compound  symmetry  theory  result  lab value
mercurous iodide  I4/mmm  r2SCAN+D4  ΔH_f -0.31 eV/atom  formation enthalpy -121.3 kJ/mol for Hg2I2 (tetragonal)
ReVF6  R-3  r2SCAN+U  maximum magnetic moment on an individual atom 2.21 μ_B; magnetisation μ_0M 0.00 T; ferromagnetic stabilization energy relative to the lowest competing magnetic order -65 meV per magnetic atom  -
BaHfP2O8  C2/m  DFT-r2SCAN  volume 14.9 A^3/atom  -
Tl2KCs2F5  P42/m  DFT-r2SCAN  ΔH_f -2.44 eV/atom  -
BeCdS2  F-43m  DFT-HSE06  theoretical minimum direct energy gap 2.72 eV  -
BaSF  C2/m  DFT-PBE  volume 23.3 A^3/atom  volume 22.68 Å³/atom (293 K, diffraction)
PtRh2O4  P2/m  DFT-r2SCAN  theoretical band gap 0.00 eV  -
O3-nickel dioxide  -  r2SCAN+rVV10  layer exfoliation energy 22.3 meV/Å^2  -